We ran r2SCAN meta-GGA on chalcopyrite silver indium telluride and found that its volume is 34.1 A^3/atom. Measurements on it find a volume of 33.02 Å³/atom (diffraction).

When Mg24Zn7BeTe32 (P-43m) is calculated with HSEsol, the volume is 31.6 A^3/atom.